PBE+D3 run on wurtzite cadmium(II) sulfide in P6₃mc, No. 186 finished: electronic part of the relative permittivity (ε_el) = 6.02 [experiment: electronic permittivity = 5.3 (hexagonal, 298 K)]
optB86b-vdW run on B19 TiPt finished: average volume per atom = 15 Å^3/atom [experiment: TiPt (Pm-3m): volume = 16.26 Å³/atom (diffraction)]
r²SCAN+D3 run on distorted rutile molybdenum(IV) oxide finished: total magnetic moment per atom = 0.0 μB per atom
PBE+D3 run on Ag₂VI₃O₁₁ in Pbca, No. 61 finished: average volume per atom = 14 Å^3/atom
r²SCAN+rVV10, corrected for spin-orbit coupling run on SrBi2O6 in P-31m finished: calculated electronic band gap = 1.8 eV [experiment: optical gap = 1.93 eV (diffuse reflectance)]
HSE06 run on Cs₂Cd₃Te₄ in Ibam, No. 72 finished: unit-cell edge length a = 6.858 Å, unit-cell parameter b = 13.322 Å, unit cell dimension c = 15.733 Å [experiment: a = 6.667, b = 13.01, c = 15.39 Å (diffraction, on the paper's own axes)]
LDA run on olivine-type lithium nickel phosphate finished: average volume per atom = 9 Å^3/atom [experiment: volume = 9.81 Å³/atom (diffraction)]
PBE+D3 run on δ-MoN in P63mc finished: isotropic shear modulus = 227 GPa, isotropic Young's modulus = 560 GPa, isotropic Poisson ratio ν = 0.237, C11 = 566 GPa, C12 = 201 GPa, C13 = 232 GPa [experiment: shear modulus = 190 GPa (ultrasonic sound velocities)]